Simulation summary

Sr₄AsBiO [I4mm, No. 107] / DFT (r2SCAN) / orientationally averaged refractive index in the long-wavelength limit 2.711
TiSiO₄ [I4̄m2, No. 119] / SCAN / theoretical E_g 4.51 eV
Pb₃Mg₂Se₂Te₃ [Imm2, No. 44] / PET-MAD-S 1.6 (machine-learned potential) (remark: without LO-TO splitting) / highest optical phonon frequency at Γ 231 cm⁻¹
Ga₂Te₂S [Cc, No. 9] / DFT (r2SCAN) / hole effective mass m_h* harmonically averaged over directions 0.456 m0 / maximum phonon frequency at Γ (simulation cell) 344.4 cm⁻¹ / Ga₂S₃–Ga₂Te₃ mixing energy (I41md endmembers as reference) -16.46 meV/atom
AgTaO3 [R-3c] / DFT (PBEsol) / formation energy from the elements -2.02 eV atom⁻¹
Cu3AgCl4 [I-42m], +0.8% biaxial strain in the (001) plane / DFT-LDA / volume 19.5 Å³ per atom
Li₃O [P3̄1m, No. 162] / DFT (r2SCAN) (remark: doubtful) / phonon-limited basal-plane resistivity at 300 K 33.74 uOhm cm / c-axis ρ_e-ph at 300 K 71.51 uOhm cm / electron-phonon interaction constant lambda 0.137 / average distance an electron travels between collisions at 300 K 17.94 nm
ScCoRhSi₂ [I4̄m2, No. 119] / DFT (PBEsol) / density of states N(E) averaged over approximately E_F ± 0.2 eV 0.470 states/eV per atom / Hill shear modulus 88.48 GPa / Young's modulus E in the Hill approximation 226.9 GPa / elastic stiffness coefficient c11 265.6 GPa / elastic stiffness coefficient c12 136.3 GPa / elastic stiffness coefficient c13 112.8 GPa
Nb2TaTiSi2 [Immm] / DFT (PBEsol) (remark: doubtful: the cell and its end members may not have kept one structure) / NbTiSi–NbTaSi mixing energy (I4/mmm endmembers as reference) -10.45 meV/atom
Te [P3₁21, No. 152], +1% uniaxial strain along [0001], other dimensions held / PBEsol+D3(BJ) (remark: doubtful: it relaxed to a cell whose proportions differ from the given one's by over 8%; without LO-TO splitting) / highest optical phonon frequency at Γ 123 cm⁻¹; vs observed: unstrained Te (crystalline tellurium, P3121): highest zone-centre phonon 142 cm⁻¹ (Raman scattering)
Sr₂NiP [Amm2, No. 38] / SevenNet-0 (machine-learned potential) / Hill shear modulus 16.63 GPa / Young's modulus E in the Hill approximation 43.30 GPa / Poisson's ratio (Hill) 0.302 / isotropic aggregate V_P 3.740 km/s / transverse wave speed c_T in a polycrystalline solid 1.991 km/s / θ_D^el 222.9 K
Sn₂GeSTe₂ [P3m1, No. 156] / DFT (r2SCAN) (remark: without LO-TO splitting) / highest optical phonon frequency at Γ 205 cm⁻¹